Simulation summary

Compound; Symmetry; System; Functional; Volume [Å^3/atom]; experiment
Ir5Au; Cmmm; +1% biaxial strain in the (100) plane; CHGNet 0.3.0 (machine-learned potential); 15.3; -
Cu2GeTe3; #44; -; PBEsol; 26.2; -
tetragonal SrSnO3; #140; -; SevenNet-0 (machine-learned potential); 13.8; SrSnO3 (Pnma): volume 13.07 Å³/atom (diffraction)
bismuth thallium fluoride BiTlF6; #225; ε_[001] = -1.2%, uniaxial; r2SCAN; 21.4; -
Mg3Hg3Se4Te2; #156; pressurized to 2 GPa; SG4; 28.3; -
intermetallic TiV5Cr2; #139; -; PBEsol; 12.8; -
lanthanum silver oxide LaAg2O4; #88; biaxially strained by -0.75% in the (001) plane; SG4; 13.3; -
alpha-TeO2; P41212; -2% uniaxial strain along [001]; LDA; 13.6; unstrained TeO2 (P41212): volume 14.70 Å³/atom (diffraction)